{"compound": "SnGePb6", "space_group": "P-42m", "method": "PBE", "average DOS within approximately ±0.2 eV of the Fermi level [states/eV per atom]": 0.281}
{"compound": "orthorhombic Pb2ZrTiO6 (lead zirconate titanate 50/50)", "space_group": "Pmm2, orthorhombic", "system": "(100) in-plane biaxial strain of -0.5%", "method": "LDA", "V/N [Å3/atom]": 13.1}
{"compound": "orthorhombic In8 S1 Se1 Te6", "space_group": "Cmm2, orthorhombic", "method": "r2SCAN+rVV10", "V/N [Å3/atom]": 31.0}
{"compound": "trigonal Mo2 Re2 S7 Se1", "space_group": "P3m1, trigonal", "method": "PBE+D3(BJ)", "V/N [Å3/atom]": 17.3}
{"compound": "rock-salt NaCl", "space_group": "Fm-3m, cubic", "observed": "NaCl (Fm-3m): highest zone-centre phonon = 164 cm⁻¹ (film, far-infrared transmission)", "method": "PBEsol", "remark": "without LO-TO splitting", "highest Γ-point phonon frequency [cm^-1]": 167}
{"compound": "rhombohedral Al2 Mg3 O6", "space_group": "R3m, rhombohedral", "system": "(0001) in-plane biaxial strain of -1.6%", "method": "r2SCAN+D4", "electron band mass [m_e]": 0.38}
{"compound": "trigonal Al1 As2 Ga2 Sb1", "space_group": "P3m1, trigonal", "method": "MACE-MPA-0 (machine-learned potential)", "elastic modulus C44 [GPa]": 24.10, "Poisson's ratio (Hill)": 0.291, "H_V (empirical estimate) [GPa]": 4.061, "polycrystalline longitudinal sound velocity [km s⁻¹]": 4.406, "polycrystalline shear wave velocity [km s⁻¹]": 2.391, "Debye characteristic temperature from elastic data [K]": 268.9}
{"compound": "trigonal Cd1 Mg1 O3 Zn1", "space_group": "P3m1, trigonal", "system": "(0001) in-plane biaxial strain of -3%, no out-of-plane cell relaxation", "method": "PBEsol", "mean nearest-neighbour (NN) spacing [Å]": 2.120, "shortest Mg–neighbor distance in the first coordination shell [Å]": 2.071, "largest Mg–ligand distance in the first coordination shell [Å]": 2.087}
{"compound": "trigonal Pt1 S2 Se2 V1", "space_group": "P3m1, trigonal", "method": "PBE", "average DOS within approximately ±0.4 eV of the Fermi level [states/eV per atom]": 0.449, "DOS spin polarization near E_F [%]": 65.82, "maximum local spin moment [Bohr magnetons]": 1.207}
{"compound": "orthorhombic Ni1 P2 Pt1 Sm2", "space_group": "Pmc2_1, orthorhombic", "method": "PBE", "formation energy from the elements [eV atom⁻¹]": -1.27}
{"compound": "hexagonal Pb1 Si1", "space_group": "P6_3/mmc, hexagonal", "method": "PBE", "elastic modulus C33 [GPa]": 82.80, "elastic modulus C44 [GPa]": 28.41, "Poisson's ratio (Hill)": 0.350, "polycrystalline longitudinal sound velocity [km s⁻¹]": 3.102, "polycrystalline shear wave velocity [km s⁻¹]": 1.491, "Debye characteristic temperature from elastic data [K]": 168.3}
{"compound": "rhombohedral Ge1 Sn1", "space_group": "R3m, rhombohedral", "system": "(0001) in-plane biaxial strain of +1.6%", "method": "GFN1-xTB (tight binding)", "V/N [Å3/atom]": 29.0}
{"compound": "trigonal Al1 Cu2 Ga1 O4", "space_group": "P312, trigonal", "method": "vdW-DF-C09", "remark": "doubtful", "direction-averaged hole mass m_h (harmonic mean) [m_e]": 4.088}
{"compound": "Al2PAs", "space_group": "R3m", "method": "SevenNet-0+D3(BJ) (machine-learned potential)", "remark": "without LO-TO splitting", "highest Γ-point phonon frequency [cm^-1]": 407}
{"compound": "ZrTi3O8", "space_group": "C222", "system": "+2.4% shear strain between [100] and [010]", "method": "GFN1-xTB (tight binding)", "remark": "doubtful: the cells may differ in a second way, such as a distortion that only some of them made, so their differences needn't come from the stated change", "direction-averaged hole mass m_h (harmonic mean) [m_e]": 3.668, "E_strain [meV atom⁻¹]": -0.596, "shear stress τ [GPa]": 0.432}
{"compound": "trigonal C6 Hf1 Nb1 Ta4", "space_group": "P3m1, trigonal", "method": "r²SCAN", "average DOS within approximately ±0.4 eV of the Fermi level [states/eV per atom]": 0.286}
{"compound": "Ge3C5", "space_group": "P-43m", "method": "PET-OMat-S (machine-learned potential)", "lowest optical phonon frequency at Γ (imaginary shown as negative) [cm^-1]": 240.7}
{"compound": "tetragonal H8 In1 N4 Rb1", "space_group": "P4/n, tetragonal", "system": "(001) in-plane biaxial strain of +1.5%", "method": "PBE0@PBE", "calculated band gap [eV]": 4.55}
{"compound": "trigonal Ga1 In1 N2", "space_group": "P3m1, trigonal", "method": "PET-OMAD-S (machine-learned potential)", "V/N [Å3/atom]": 13.4}
{"compound": "trigonal Cd2 Se1 Te1", "space_group": "P3m1, trigonal", "method": "LDA", "VRH shear modulus G [GPa]": 15.41, "polycrystalline Young's modulus (Hill) [GPa]": 42.05, "elastic modulus C11 [GPa]": 73.30, "elastic modulus C12 [GPa]": 43.17, "elastic modulus C13 [GPa]": 36.59, "elastic modulus C33 [GPa]": 85.34}
{"compound": "orthorhombic As2 Ga2 In1 P1", "space_group": "Imm2, orthorhombic", "method": "PET-OMAD-S (machine-learned potential)", "VRH shear modulus G [GPa]": 32.43, "polycrystalline Young's modulus (Hill) [GPa]": 83.09, "Poisson's ratio (Hill)": 0.281, "H_V (empirical estimate) [GPa]": 4.898, "polycrystalline longitudinal sound velocity [km s⁻¹]": 4.559, "polycrystalline shear wave velocity [km s⁻¹]": 2.517}
{"compound": "orthorhombic Ge1 O4 Ti1", "space_group": "Pmmm, orthorhombic", "system": "+2% [100] uniaxial strain", "method": "GLLB-SC", "electron band mass [m_e]": 0.48}
{"compound": "trigonal Al2 C1 Hf4 N1", "space_group": "P-3m1, trigonal", "method": "PW91", "remark": "doubtful: it includes the strain energy of another functional's geometry", "formation energy from the elements [eV atom⁻¹]": -0.93}
{"compound": "tetragonal Ca1 F2 Na2 O1", "space_group": "P4/mmm, tetragonal", "method": "PBE", "calculated band gap [eV]": 2.19}
{"compound": "PtAg4", "space_group": "Im-3m", "method": "PBE", "remark": "doubtful: it includes the strain energy of another functional's geometry", "formation energy from the elements [eV atom⁻¹]": 0.39}
{"compound": "monoclinic Zn2As2O7 (zinc pyroarsenate)", "space_group": "C2/m, monoclinic", "method": "HSE03", "calculated band gap [eV]": 3.36}
{"compound": "Hf1 Se1 Te1", "system": "nanosheet, biaxial strain ε_∥ = +2.4%", "method": "HSE03", "remark": "doubtful", "VBM depth below vacuum [eV]": 5.23}
{"compound": "orthorhombic As1 Nb2 P1", "space_group": "Imm2, orthorhombic", "system": "(001) in-plane biaxial strain of +1%", "method": "PBE", "E_strain [meV atom⁻¹]": 3.295, "avg. in-plane stress (+ = tension) [GPa]": 3.263}
{"compound": "cubic Si1 Sn1", "space_group": "Fm-3m, cubic", "method": "LDA", "V/N [Å3/atom]": 21.2}
{"compound": "cubic Al1 O6 Sb1 Sr2", "space_group": "Fm-3m, cubic", "method": "PBE+D4", "electron band mass [m_e]": 0.26}
{"compound": "orthorhombic Ge1 Si1", "space_group": "Amm2, orthorhombic", "system": "(100) in-plane biaxial strain of +2.4%", "method": "PBE", "V/N [Å3/atom]": 23.0}
{"compound": "orthorhombic Al3 As2 Ga1 P1 Sb1", "space_group": "Amm2, orthorhombic", "system": "(001) in-plane biaxial strain of +1.2%", "method": "SevenNet-0+D3(BJ) (machine-learned potential)", "V/N [Å3/atom]": 23.4}